{"formula": "Nb8Sn3AuC4", "sg": "Imm2", "case": "at 6 gigapascals", "xc": "r2SCAN+SOC", "atomic volume [Å³ per atom]": 15}
{"formula": "CdHgSe2", "sg": "P4/mmm", "xc": "r2SCAN", "atomic volume [Å³ per atom]": 23}
{"formula": "MgMoS4", "sg": "P2/c", "xc": "PBEsol", "atomic volume [Å³ per atom]": 20}
{"formula": "ZrNb2AlC2", "sg": "P63/mmc", "xc": "SOGGA", "atomic volume [Å³ per atom]": 14}
{"formula": "Ba2UP2O10", "sg": "C2/m", "xc": "PBEsol", "atomic volume [Å³ per atom]": 15, "measured": "volume = 15.35 Å³/atom (293 K, diffraction)"}
{"formula": "Sr2LuAsO6", "sg": "C2/m", "xc": "PBEsol", "atomic volume [Å³ per atom]": 13}
{"formula": "CSe2", "sg": "P42/mnm", "xc": "HSE06+D3", "atomic volume [Å³ per atom]": 35}
{"formula": "Pb2Sc2O5", "sg": "P4/mmm", "xc": "SevenNet-0 (machine-learned potential)", "atomic volume [Å³ per atom]": 15}
{"formula": "ScBiS3", "sg": "R3c", "case": "-2% equibiaxial strain in (0001)", "xc": "PET-OMAD-S (machine-learned potential)", "atomic volume [Å³ per atom]": 23}
{"formula": "TiMo3SSe7", "sg": "Cm", "case": "at 2 GPa", "xc": "r2SCAN+D3(BJ)", "atomic volume [Å³ per atom]": 20}
{"formula": "CrTiH5", "sg": "Immm", "xc": "r2SCAN", "atomic volume [Å³ per atom]": 9}
{"formula": "VNi2Si", "sg": "P2_1/m", "case": "at 10 gigapascals", "xc": "r2SCAN", "atomic volume [Å³ per atom]": 11}
{"formula": "K4WO5", "sg": "I4", "xc": "HSE06", "atomic volume [Å³ per atom]": 18}
{"formula": "ZrCoSi", "sg": "Pnma", "case": "-1.2% biaxial strain in the (010) plane", "xc": "r2SCAN+rVV10", "atomic volume [Å³ per atom]": 14}
{"formula": "CsKH2Cl4", "sg": "I422", "xc": "SCAN", "atomic volume [Å³ per atom]": 27}
{"formula": "ScInO3", "sg": "Pmn2_1", "xc": "PBEsol", "atomic volume [Å³ per atom]": 11}